{"compound": "TaWSe3Te", "space_group": "P3m1, #156", "system": "shear strain of +4.5% between the [0001] and [1-100] directions", "method": "HSE06+D3(BJ)", "theoretical E_g [eV]": 0.00}
{"compound": "Nb3Ru", "space_group": "C2/m, #12", "method": "LDA", "near-Fermi-level density of states (DOS, window half-width ≈ 0.4 eV) [states/eV per atom]": 0.634}
{"compound": "NaGaAs", "space_group": "C2/m, #12", "system": "shear strain of +2.25% between the [001] and [010] directions", "method": "PET-MAD-S 1.6 (machine-learned potential)", "remark": "without LO-TO splitting", "highest Γ-point phonon frequency [cm⁻¹]": 261}
{"compound": "Sr3AsIBr2", "space_group": "P4/mmm, #123", "method": "HSEsol", "average volume per atom [Å³ per atom]": 35.5}
{"compound": "NbTaS3Se", "space_group": "P3m1", "method": "rVV10", "elastic stiffness c33 [GPa]": 54.42, "elastic stiffness c44 [GPa]": 14.53, "Poisson's ratio (Voigt–Reuss–Hill average)": 0.239}
{"compound": "CaAgSbO4", "space_group": "I-4, #82", "method": "AM05", "electron band mass [m0]": 0.50}
{"compound": "LaRhNiP2", "space_group": "I-4m2", "method": "LDA", "average volume per atom [Å³ per atom]": 15.5}
{"compound": "wakefieldite (YVO4)", "system": "+0.5% axial strain in the [001] direction", "method": "PET-OMAD-S (machine-learned potential)", "average volume per atom [Å³ per atom]": 13.2, "experimental value": "unstrained YVO4 (I41/amd): volume 13.28 Å³/atom (diffraction)"}